| Formula | Symmetry | System | Method | Result | lab value |
|---|---|---|---|---|---|
| NiLaSi | I4₁md | - | DFT (LDA) | a 4.113 Å; cell length c 13.63 Å; density 6.500 g cm⁻³; mean nearest-neighbour distance 2.541 Å; d_min(Ni–first shell) 2.314 Å; longest Ni–neighbour distance in the first coordination sphere 2.329 Å | a = 4.178, c = 14.066 Å (powder XRD) |
| GeSi₂O₆ | C222 | - | DFT-PBE | a 5.167 Å; cell length b 9.104 Å; cell length c 5.698 Å; density 2.785 g cm⁻³; mean nearest-neighbour distance 1.637 Å; d_min(Ge–first shell) 1.744 Å | - |
| RbC8 | Fddd | at 4 GPa | DFT (r2SCAN) | a 4.931 Å; cell length b 8.541 Å; cell length c 21.34 Å; density 2.683 g cm⁻³; mean nearest-neighbour distance 1.598 Å; d_min(Rb–first shell) 3.024 Å | RbC8 (KC8 type, Fddd): a = 4.94, c = 22.73 Å (on the paper's own axes) |
| ReMoSe₄ | P6̄m2 | at 4.5 GPa | PBE+D3(BJ) | a 3.195 Å; cell length c 12.26 Å; density 9.162 g cm⁻³; mean nearest-neighbour distance 2.511 Å; d_min(Se–first shell) 2.505 Å; longest Se–neighbour distance in the first coordination sphere 2.516 Å | - |
| SnTiSr₂O₆ | P4mm | +1.5% biaxial strain in the (001) plane | DFT (LDA) | a 5.638 Å; cell length c 3.929 Å; density 5.822 g cm⁻³; mean nearest-neighbour distance 2.091 Å; d_min(Sn–first shell) 1.960 Å; longest Sn–neighbour distance in the first coordination sphere 2.040 Å | - |
| NiCu2 | I4/mmm | - | DFT-PBEsol | a 2.495 Å; cell length c 10.56 Å; density 9.383 g cm⁻³; mean nearest-neighbour distance 2.476 Å | - |
| Ti₃WSi₄ | Pmm2 | -3% uniaxial strain along [001] | DFT-PBE | a 3.058 Å; cell length b 8.164 Å; cell length c 4.733 Å; density 6.180 g cm⁻³; mean nearest-neighbour distance 2.628 Å; d_min(Ti–first shell) 2.622 Å | - |
| alpha-berlinite aluminium orthophosphate | - | - | DFT-PBEsol | a 4.987 Å; cell length c 11.03 Å; density 2.557 g cm⁻³; mean nearest-neighbour distance 1.570 Å; d_min(P–first shell) 1.534 Å; longest P–neighbour distance in the first coordination sphere 1.536 Å | a = 4.942 Å (berlinite, 298 K, X-ray diffraction), density = 2.56 g/cm³ (berlinite) |
| Mo₂W₂Se₃Te₅ | P3m1 | - | rev-vdW-DF2 | a 3.447 Å; cell length c 27.34 Å; density 8.465 g cm⁻³; mean nearest-neighbour distance 2.644 Å; d_min(Te–first shell) 2.722 Å; longest Te–neighbour distance in the first coordination sphere 2.731 Å | - |
| CaMgFe4O8 | Pmn21 | - | PBE+U | a 10.75 Å; cell length b 5.182 Å; cell length c 5.972 Å | - |
| Sn3Si4Ge7 | R3m | +1% biaxial strain in the (0001) plane | DFT-PBE | a 4.186 Å; cell length c 70.92 Å; density 4.521 g cm⁻³; mean nearest-neighbour distance 2.484 Å; d_min(Ge–first shell) 2.415 Å; longest Ge–neighbour distance in the first coordination sphere 2.686 Å | - |
| La3VO6 | Cmc21 | - | PBE+U | a 9.466 Å; cell length b 11.90 Å; cell length c 5.775 Å | - |
| Bi₂OsFeI₂ | P2/m | +3% biaxial strain in the (100) plane | DFT-PBEsol | a 5.678 Å; cell length b 3.909 Å; cell length c 6.678 Å; density 10.31 g cm⁻³; mean nearest-neighbour distance 2.640 Å; d_min(Fe–first shell) 2.580 Å | - |
| Ti₂V₂Er₂Si₅ | Ibam | - | DFT-PBE | a 8.070 Å; cell length b 17.41 Å; cell length c 5.233 Å | - |
| Al₃In₃Ag₂Co₂ | Pm | -1.5% biaxial strain in the (001) plane | DFT-PBEsol | a 5.201 Å; cell length b 4.112 Å; cell length c 8.023 Å; density 7.346 g cm⁻³; mean nearest-neighbour distance 2.497 Å; d_min(Al–first shell) 2.341 Å | - |
| rutile HfO2 | P42/mnm | +2% uniaxial strain along [110] | DFT-PBEsol | a 4.882 Å; cell length c 3.189 Å; density 9.199 g cm⁻³; mean nearest-neighbour distance 2.086 Å; d_min(Hf–first shell) 2.079 Å; longest Hf–neighbour distance in the first coordination sphere 2.122 Å | unstrained HfO2 (phase not stated): density = 10.2 g/cm³ |
| ordered Hf₀.₅Zr₀.₅O₂ | Cmmm | at 4 GPa | DFT-PBEsol | a 6.780 Å; cell length b 6.793 Å; cell length c 3.209 Å; density 7.498 g cm⁻³; mean nearest-neighbour distance 2.069 Å | - |
| Nb₇HfC₂N₆ | Pmm2 | -1.2% biaxial strain in the (100) plane | DFT (r2SCAN) | a 4.431 Å; cell length b 4.365 Å; cell length c 8.910 Å; density 9.029 g cm⁻³; mean nearest-neighbour distance 2.186 Å; d_min(Nb–first shell) 2.175 Å | - |
| In₂Sr | P6₃/mmc | -2% uniaxial strain along [1-100] | DFT-PBE | a 5.031 Å; cell length c 8.185 Å; density 5.795 g cm⁻³; mean nearest-neighbour distance 3.111 Å; d_min(In–first shell) 2.988 Å; longest In–neighbour distance in the first coordination sphere 3.824 Å | - |
| TiSrGeO₅ | P2₁/c | -1.2% biaxial strain in the (001) plane | DFT-PBEsol | a 6.707 Å; cell length b 8.940 Å; cell length c 7.237 Å; density 4.781 g cm⁻³; mean nearest-neighbour distance 1.855 Å; d_min(Sr–first shell) 2.423 Å | TiSrGeO5 (P21/c): a = 6.785 Å (298 K, powder X-ray diffraction, on the paper's own axes) |
| SnHfCl₈ | P2 | -4.5% uniaxial strain along [100] | PBE+D3(BJ) | a 5.910 Å; cell length b 7.554 Å; cell length c 6.206 Å; density 3.594 g cm⁻³; mean nearest-neighbour distance 2.381 Å; d_min(Hf–first shell) 2.316 Å | - |
| AlNbTiC | P6̄m2 | +0.8% biaxial strain in the (0001) plane | DFT (r2SCAN) | a 3.093 Å; cell length c 13.80 Å; density 5.221 g cm⁻³; mean nearest-neighbour distance 2.323 Å; d_min(Nb–first shell) 2.200 Å; longest Nb–neighbour distance in the first coordination sphere 2.200 Å | - |
| Sr3HfTi2O9 | P4/mmm | +1% biaxial strain in the (001) plane | DFT-PBE | a 4.069 Å; cell length c 11.92 Å; density 5.733 g cm⁻³; mean nearest-neighbour distance 2.149 Å; d_min(O–first shell) 1.920 Å; longest O–neighbour distance in the first coordination sphere 2.098 Å | - |
| NbNa₃O₈ | I4̄2m | -2% biaxial strain in the (001) plane | DFT-PBE | a 6.091 Å; cell length c 8.320 Å; density 3.119 g cm⁻³; mean nearest-neighbour distance 1.750 Å; d_min(Na–first shell) 2.282 Å; longest Na–neighbour distance in the first coordination sphere 2.362 Å | - |
| CdPbS₂ | Cm | at 0.5 GPa | r2SCAN+rVV10 | a 11.72 Å; cell length b 3.912 Å; cell length c 4.084 Å; density 6.806 g cm⁻³; mean nearest-neighbour distance 2.678 Å; d_min(Pb–first shell) 2.836 Å | - |
| ordered Rb₀.₅Li₀.₅F | C2/c | +2% uniaxial strain along [100] | DFT-PBEsol | a 5.903 Å; cell length b 11.06 Å; cell length c 7.733 Å; density 3.451 g cm⁻³; mean nearest-neighbour distance 2.075 Å; d_min(Li–first shell) 1.819 Å | Rb0.5Li0.5F (C2/c): a = 5.83, b = 11.16, c = 7.86 Å (diffraction, on the paper's own axes) |
| dipotassium triselenide (K₂Se₃) | Cmc2₁ | -3% biaxial strain in the (010) plane | DFT (LDA) | a 7.154 Å; cell length b 10.49 Å; cell length c 7.053 Å; density 3.952 g cm⁻³; mean nearest-neighbour distance 2.733 Å; d_min(K–first shell) 3.162 Å | K2Se3 (Cmc21): a = 7.692, b = 10.408, c = 7.717 Å (diffraction, on the paper's own axes); unstrained K2Se3 (Cmc21): density = 3.31 g/cm³ (directly measured, not X-ray density) |
| Cu₇InO₄ | C2/m | +2.4% biaxial strain in the (001) plane | DFT-PBE | a 6.604 Å; cell length b 6.221 Å; cell length c 8.858 Å; density 5.768 g cm⁻³; mean nearest-neighbour distance 1.920 Å; d_min(O–first shell) 1.852 Å | - |
| Nb₂FeCdO₇ | Ima2 | - | PBE+U | a 7.373 Å; cell length b 10.45 Å; cell length c 7.581 Å | - |
| VPtSi | P6₃/mmc | - | DFT-PBEsol | a 4.203 Å; cell length c 5.293 Å; density 11.24 g cm⁻³; mean nearest-neighbour distance 2.500 Å; d_min(Si–first shell) 2.427 Å; longest Si–neighbour distance in the first coordination sphere 2.764 Å | - |
| Pb2ZrTiO6 | I4mm | +0.5% uniaxial strain along [001] | DFT-PBE | a 5.695 Å; cell length c 8.704 Å; density 7.642 g cm⁻³; mean nearest-neighbour distance 2.051 Å; d_min(Ti–first shell) 1.800 Å; longest Ti–neighbour distance in the first coordination sphere 1.991 Å | - |
| zirconium(IV) selenide (ZrSe₂) | P3̄m1 | - | PBE+D3(BJ) | a 3.733 Å; cell length c 6.018 Å; density 5.696 g cm⁻³; mean nearest-neighbour distance 2.682 Å; d_min(Se–first shell) 2.682 Å; longest Se–neighbour distance in the first coordination sphere 2.682 Å | a = 3.772, c = 6.125 Å (C6), density = 5.48 g/cm³ (hexagonal) |